Calculated properties

KInO2 (#194) ((11-20) biaxial strain, ε = +2%) was studied in DFT (r2SCAN), where its volume equals 14.9 Å³ per atom.

CuNbAl2 (#123) was studied in LAK, where its volume equals 15.2 Å³ per atom.

Within DFT (r2SCAN), Ga2AlN2As (P3m1) is found to have a volume of 14.3 Å³ per atom.

La2Zn2PSbO2 (#99) was studied in DFT-LDA, where its volume equals 18.7 Å³ per atom.

Within DFT (PBEsol), ordered Hg0.375Cd0.625S (#160) is found to have a volume of 24.9 Å³ per atom.

Hf4Ru (#87) (at p = 6 GPa) was studied in DFT (PBEsol), where its volume equals 18.6 Å³ per atom.

ordered Cs0.2K0.8H (#12) ((001) biaxial strain, ε = -0.5%) was studied in DFT-LDA, where its volume equals 22.0 Å³ per atom.

Within DFT (r2SCAN), Ca2YAgSe4 (#10) is found to have a volume of 25.1 Å³ per atom.

TaAlRu3 (#63) was studied in SevenNet-0 (machine-learned potential), where its volume equals 14.7 Å³ per atom.

Within r²SCAN+D4, CsBrF6 (R-3m) (+2.25% biaxial strain in the (11-20) plane) is found to have a volume of 18.9 Å³ per atom. Measurements on unstrained CsBrF6 (R-3) find a volume of 17.48 Å³/atom (diffraction).

Ti3Pt (Pm-3n) (at 3 GPa) was studied in hybrid DFT (HSE06), where its volume equals 15.5 Å³ per atom. As measured, Ti3Pt (Pm-3n) at ambient pressure has a volume of 15.91 Å³/atom (diffraction).

ZnAg6Al (#187) was studied in MACE-MPA-0 (machine-learned potential), where its volume equals 17.1 Å³ per atom.

AlVO4 (#216) ((001) biaxial strain, ε = -1%) was studied in DFT (PBEsol), where its volume equals 21.1 Å³ per atom.

ordered Zn0.5Cd0.5O (#122) (at p = 12 GPa) was studied in r²SCAN+rVV10, where its volume equals 11.5 Å³ per atom.

WS3 (#74) was studied in DFT (r2SCAN), where its volume equals 19.4 Å³ per atom.

Sc3Ir3Co3Al2In (Imm2) was studied in vdW-DF3-opt1, where its volume equals 14.5 Å³ per atom.

BaMgBiH (#129) was studied in rSCAN, where its volume equals 26.7 Å³ per atom.

HfGaSb (#129) was studied in DFT (PBEsol), where its volume equals 20.6 Å³ per atom.

Within BLYP, TiZn2Sb (P4/mmm) is found to have a volume of 18.9 Å³ per atom.

Within DFT-LDA, TaW (#25) is found to have a volume of 16.6 Å³ per atom.

Within r²SCAN+rVV10, Na2MoBr6 (#148) is found to have a volume of 28.4 Å³ per atom.

Within PET-OMat-S (machine-learned potential), Cd3Zn2Se2Te3 (#160) ((0001) biaxial strain, ε = +1.5%) is found to have a volume of 31.6 Å³ per atom.

Within DFT (PBEsol), TiSiO4 (#65) is found to have a volume of 9.1 Å³ per atom.

Ag5Al (#123) (at p = 6 GPa) was studied in AM05, where its volume equals 15.7 Å³ per atom.

PbMg4TeS2Se2 (#8) was studied in DFT (r2SCAN), where its volume equals 22.7 Å³ per atom.

Within r²SCAN+D3(BJ), CeNI (#129) is found to have a volume of 24.5 Å³ per atom.

Within PET-OMat-S (machine-learned potential), VTi2SiC4 (#156) (-0.5% uniaxial deformation along [11-20]) is found to have a volume of 12.1 Å³ per atom.

Within DFT (r2SCAN), Cd4PbS3Se2 (Imm2) is found to have a volume of 28.6 Å³ per atom.

ordered InSb0.25P0.75 (#8) was studied in GFN1-xTB (tight binding), where its volume equals 28.2 Å³ per atom.

Within PET-MAD-S 1.6 (machine-learned potential), β-HgS is found to have a volume of 26.2 Å³ per atom. In the lab, it shows a volume of 25.05 Å³/atom (diffraction).

Na3AuSe2 (#167) was studied in DFT (PBEsol), where its volume equals 25.6 Å³ per atom.

GaN was studied in DFT (PBEsol), where its volume equals 11.4 Å³ per atom. As measured, it has a volume of 11.52 Å³/atom (diffraction).